Calculated properties

Crystal, Space group, System, expt., Functional, Remark, Result
BaPdF4, I4/mcm, -2.25% biaxial strain in the (110) plane, -, DFT (PBE), -, volume 17.7 Å³/atom
AlB2, P6/mmm, -, -, DFT (PBE), -, volume 8.6 Å³/atom
ZnSnO₂, "P4/nmm, No. 129", -, -, r2SCAN+D3(BJ), -, calculated smallest direct gap 1.642 eV
CaCd₂S₃, "Cmmm, No. 65", -, -, AM05, -, density of states within about 0.2 eV of the Fermi level 0.172 states/eV per atom
orthorhombic SiSe₂, -, (001)-plane biaxial strain: -1.5%, unstrained SiSe2 (Ibam): volume 28.25 Å³/atom (diffraction), PBEsol+D3, doubtful: it relaxed to a cell whose proportions differ from the given one's by over 8%, volume 24.9 Å³/atom
ZrWO₅, "I4mm, No. 107", under 4.5 GPa, -, DFT (PBEsol), -, volume 18.8 Å³/atom
ScGe₂NbO₆, "Amm2, No. 38", -, -, DFT (PBEsol), -, calculated band gap 2.90 eV
Li₂Ga₂Se₃S, "Cm, No. 8", (001)-plane biaxial strain: +2%, -, PET-MAD-S 1.6 (machine-learned potential), -, "energy relative to the unstrained cell 3.130 meV/atom; mean in-plane stress, positive in tension 1.068 GPa"
HfFe₆Si₆, "P6/mmm, No. 191", -, -, PW91, not the ground state; doubtful: it includes the strain energy of another functional's geometry, energy of formation -0.42 eV/atom
Sc₅InN₆, "P2/m, No. 10", "ε = +2% along [010], all other strain components zero", -, DFT (PBE), -, "uniaxial stress, positive in tension 7.400 GPa"
PrAlGe, "I4₁md, No. 109", -, "net moment 0.767 μB/atom (along c, at a low temperature, from the magnetisation, on a single crystal)", DFT-LDA, -, net moment 0.75 μB/atom
CuPt-ordered InGaSb₂, -, uniaxially strained by +1% along [0001], -, PET-OMAD-S (machine-learned potential), -, "energy relative to the unstrained cell 0.785 meV/atom; uniaxial stress, positive in tension 0.769 GPa"
Pb₃HfTi₂O₉, "Cmmm, No. 65", -, -, PBE0, -, calculated smallest direct gap 4.016 eV
w-InN, -, (0001)-plane biaxial strain: -0.75%, unstrained InN (P63mc): band gap 0.7 eV (photoluminescence), hybrid DFT (HSE06), -, calculated smallest direct gap 0.730 eV
HfSnSe₄, "C2/m, No. 12", (100)-plane biaxial strain: +3.6%, -, r2SCAN+rVV10, -, calculated smallest direct gap 0.656 eV
ZrHf₃Si₄, "Pc, No. 7", -, -, DFT-LDA, doubtful: it includes the strain energy of another functional's geometry, energy of formation -0.93 eV/atom
B2 CoAl, Pm-3m, -, "Young's modulus 300 GPa (B2, 250 K)", DFT (PBE), -, density of states within about 0.2 eV of the Fermi level 0.441 states/eV per atom; mean Fermi velocity 3.082 10⁵ m/s; shear modulus (Hill average) 110.8 GPa; Young's modulus (Hill average) 275.6 GPa; elastic constant C11 280.4 GPa; elastic constant C12 128.3 GPa
Li₄Ti₅Fe₃O₁₆, "Cm, No. 8", -, -, PBE+U, -, volume 10.6 Å³/atom
Ba₂SrTi₃O₉, "P4mm, No. 99", (100)-plane biaxial strain: +1.5%, -, MACE-MPA-0 (machine-learned potential), -, "energy relative to the unstrained cell 3.241 meV/atom; mean in-plane stress, positive in tension 2.519 GPa"
AuInSe₂, "P3m1, No. 156", -, -, DFT (r2SCAN), -, density of states within about 0.2 eV of the Fermi level 0.164 states/eV per atom
Cu₂AuCl₃, "P3̄m1, No. 164", -, -, DFT (r2SCAN), doubtful: it includes the strain energy of another functional's geometry, energy of formation -0.27 eV/atom
MgHfO₃, "I4/mcm, No. 140", -, -, DFT (PBE), doubtful, hole mass (harmonic mean over directions) 0.911 m_e
Bi6TeSe5, P3m1, -1% biaxial strain in the (0001) plane, -, PBE+D3(BJ), -, volume 29.6 Å³/atom
Zr₂SeTe₃, "P3m1, No. 156", uniaxially strained by +1.2% along [11̄00], -, DFT-LDA, -, calculated band gap 0.00 eV
WC-type NbN, P-6m2, +1.5% biaxial strain in the (0001) plane, "unstrained NbN (phase not stated): band gap 0 eV (a metal, no gap)", optB88-vdW, -, calculated band gap 0.00 eV
MgS, "P3m1, No. 156", (0001)-plane biaxial strain: +1%, "unstrained MgS (rock salt, Fm-3m): static permittivity 11", DFT (r2SCAN), -, static permittivity 6.4
TiNbGe₄, "F222, No. 22", -, -, r2SCAN+rVV10, -, density of states within about 0.2 eV of the Fermi level 0.340 states/eV per atom
Zn2GaAl3O8, Cm, "+1.5% biaxial strain in the (001) plane, other dimensions held", -, PBEsol+D3(BJ), -, calculated band gap 2.02 eV
CrGaO₃, "R32, No. 155", (0001)-plane biaxial strain: +2.25%, -, DFT (PBEsol), -, calculated smallest direct gap 1.704 eV
Rb3K3Cu2O2, P-4m2, -, -, SevenNet-0 (machine-learned potential), -, shear modulus (Hill average) 10.37 GPa; Young's modulus (Hill average) 26.23 GPa; elastic constant C11 33.65 GPa; elastic constant C12 10.96 GPa; elastic constant C13 11.19 GPa; elastic constant C33 33.70 GPa
ScCu₂InO₄, "P2/m, No. 10", -, -, DFT (PBE), -, mean electron mass 0.66 m_e
FeNiS₂, "Fd3̄m, No. 227", -, -, PET-OMat-S (machine-learned potential), -, energy of formation -0.16 eV/atom